Simulation summary

Within DFT (r2SCAN), ScW7 (space group P4/mmm) is found to have an atomic volume of 16 Å³ per atom.
Within r2SCAN+rVV10, WSbO₅ (space group P1̄) is found to have an atomic volume of 12 Å³ per atom.
Pt₂CuGe (space group I4/mmm) was studied in DFT (r2SCAN), where its atomic volume equals 14 Å³ per atom.
CoTi₂Se₄ (space group C2/m) was studied in DFT (r2SCAN), where its atomic volume equals 19 Å³ per atom.
Co₂Ru₅ (space group C2/m) was studied in DFT (r2SCAN), where its atomic volume equals 13 Å³ per atom.
Within r2SCAN+U, MnFeF5 (space group P-1) is found to have an atomic volume of 13 Å³ per atom.
Within DFT (r2SCAN), ScCo₄Be₈ (space group I4/mmm) is found to have an atomic volume of 10 Å³ per atom.
VOF (space group P21/c) was studied in r2SCAN+U, where its atomic volume equals 10 Å³ per atom.
CuSc₃O₅ (space group P3m1) was studied in DFT (r2SCAN), where its atomic volume equals 13 Å³ per atom.
Within DFT (r2SCAN), ZrNiCu₂ (space group I4/mmm) is found to have an atomic volume of 14 Å³ per atom.
Within r2SCAN+rVV10, BaMg₃Cd₂Bi₄ (space group P3̄m1) is found to have an atomic volume of 31 Å³ per atom.
YCuGa4 (space group Cmcm) was studied in DFT (r2SCAN), where its atomic volume equals 17 Å³ per atom.
ScInTe₂ (space group R3̄m) was studied in r2SCAN+rVV10, where its atomic volume equals 30 Å³ per atom.
Within DFT (r2SCAN), Zr2VAl3 (space group P63/mmc) is found to have an atomic volume of 18 Å³ per atom.
WSb₂F (space group P4/nmm) was studied in r2SCAN+rVV10, where its atomic volume equals 19 Å³ per atom.
technetium mononitride (TcN) (space group Im3̄) was studied in DFT (r2SCAN), where its atomic volume equals 11 Å³ per atom.
Within r2SCAN+rVV10, Cu2SnO5 (space group C2/c) is found to have an atomic volume of 10 Å³ per atom.
Within DFT (r2SCAN), MoNi4P (space group Cmcm) is found to have an atomic volume of 11 Å³ per atom.
NiAl₃Ge₃ (space group P3̄m1) was studied in DFT (PBEsol), where its atomic volume equals 19 Å³ per atom.
Within DFT (r2SCAN), NaMgSi₃N₅ (space group P2₁) is found to have an atomic volume of 11 Å³ per atom.
LaAuSn (space group P63mc) was studied in DFT (r2SCAN), where its atomic volume equals 26 Å³ per atom.
Fe₃N₃H₂ (space group P1) was studied in DFT (r2SCAN), where its atomic volume equals 10 Å³ per atom.
HfTa₂C₂ (space group R3̄m) was studied in DFT (r2SCAN), where its atomic volume equals 13 Å³ per atom.
Fe₄Co₃Ni (space group P4/mmm) was studied in DFT (r2SCAN), where its atomic volume equals 11 Å³ per atom.
Ta2Te5 (space group C2/m) was studied in r2SCAN+rVV10, where its atomic volume equals 28 Å³ per atom.
In the lab, Bi2O3 (P-421c) shows a volume of 16.91 Å³/atom (diffraction). Within DFT (r2SCAN), bismuth(III) oxide (Bi₂O₃) (space group Pnma) is found to have an atomic volume of 17 Å³ per atom.
Within r2SCAN+U, ZnNi₂ZrO₅ (space group P2₁/c) is found to have an atomic volume of 11 Å³ per atom.
SbB₂O₂F₅ (space group P1̄) was studied in DFT (r2SCAN), where its atomic volume equals 13 Å³ per atom.
LaCr₃As₃ (space group P6₃/mmc) was studied in r2SCAN+rVV10, where its atomic volume equals 21 Å³ per atom.
CaReO₃ (space group Pnma) was studied in hybrid DFT (HSE06), where its atomic volume equals 12 Å³ per atom.
strontium orthosilicate (Sr₂SiO₄) (space group I4/mmm) was studied in DFT (r2SCAN), where its atomic volume equals 12 Å³ per atom.
AgBI₄ (space group P4̄2c) was studied in DFT (r2SCAN), where its atomic volume equals 38 Å³ per atom.